First-principles data

Task: estimate the PBEsol result for RhCo6Pd in P-6m2.
Answer: magnetic moment per atom 1.41 μ_B/atom

Task: estimate the PBEsol result for MgReS4 in Cmmm.
Answer: magnetic moment per atom 0.12 μ_B/atom

Q: What does B1WC give for CaReF6 in R-3 (-1.6% axial strain in the [0001] direction)?
A: The magnetic moment per atom is 0.38 μ_B/atom.

Task: estimate the LDA result for CoPd in Pmma.
Answer: magnetic moment per atom 1.10 μ_B/atom
In experiments on CoPd (phase not stated), the saturation moment per atom is 1.16 μB.

Q: What does PBEsol give for TiNbCo5Ni in Pmm2?
A: The magnetic moment per atom is 0.36 μ_B/atom.

Task: estimate the r²SCAN result for Ni2CoGaO6 in R3 (under biaxial strain of +3% in the (0001) plane, other dimensions fixed).
Answer: magnetic moment per atom 0.20 μ_B/atom

Task: estimate the r2SCAN-L result for CrPd3Au in C2/c (spins ferromagnetic).
Answer: magnetic moment per atom 0.72 μ_B/atom

Q: What does LDA give for NbAlCo2 in Amm2?
A: The magnetic moment per atom is 0.00 μ_B/atom.
Experiment gives NbAlCo2 (Fm-3m) a saturation moment per atom of 0.3375 μB.

Q: What does optB88-vdW give for SrV10O15 in Cmce?
A: The magnetic moment per atom is 0.23 μ_B/atom.

Q: What does r²SCAN give for MnSn2 in I4/mcm (under biaxial strain of -1.2% in the (110) plane)?
A: The magnetic moment per atom is 1.12 μ_B/atom.

Task: estimate the PBEsol+SOC result for TaFeRh6 in P4/mmm.
Answer: magnetic moment per atom 0.45 μ_B/atom

Q: What does HSE06 give for anti-ThCr2Si2-type Gd2BiO2 (under biaxial strain of +2% in the (001) plane)?
A: The magnetic moment per atom is 2.80 μ_B/atom.